Computed values

RhAgCu$_2$ (space group Pmm2) was studied in r²SCAN, where its formation energy equals 0.2 eV per atom.
ZrAuAl (space group F-43m) was studied in MS2, where its CBM effective mass equals 0.30 m0.
NaLuS$_2$ (space group R-3m) (ε$_{biax}$ = -1.5% in the (0001) plane) was studied in OFR2, where its cell volume per atom equals 21 Å3/atom. Experiment gives unstrained NaLuS2 (R-3m) a volume of 21.69 Å³/atom (300 K, diffraction).
Within r²SCAN, Hf$_2$S (space group P6$_3$/mmc) (ε$_{biax}$ = -0.75% in the (0001) plane) is found to have a wavenumber of the lowest-lying optical phonon at the Brillouin zone centre (negative if imaginary) of 78.36 cm⁻¹.
MgScPtAu (space group F-43m) was studied in AM05, where its calculated band gap equals 0.0 eV.
Within PBEsol+D3, Cl3F (space group Cmc21) is found to have a wavenumber of the lowest-lying optical phonon at the Brillouin zone centre (negative if imaginary) of -29.11 cm⁻¹.
Within SevenNet-0 (machine-learned potential), Ca$_2$Ge$_3$O$_8$ (space group C2/m) is found to have a compression modulus of 131 GPa.
L10 MnPd (+2% axial strain in the [001] direction) was studied in PBEsol, where its magnetic moment per atom equals 0.0 μB/atom.